NbScO4 (space group No. 31) (cell parameters taken from YNbO4) was studied in PBEsol, where its calculated min. direct gap equals 2.925 eV. Experimentally, NbScO4 (P2/c) has an optical gap of 4.8 eV (from a fit with excitons, not a Tauc plot, at room temperature, by diffuse reflectance, on a powder). InGa2BN4 (space group Cm) (at 10 GPa) was studied in HSE06@PBE, where its calculated min. direct gap equals 2.448 eV. A sheet of CuBr was studied in LDA, where its calculated min. direct gap equals 1.647 eV. wurtzite InP (shear strain of +6.75% between the [11-20] and [1-100] directions) was studied in mBJ, where its calculated min. direct gap equals 1.236 eV. As measured, InP (P63mc) has a band gap of 1.42 eV (nanostructure, 300 K, photoluminescence).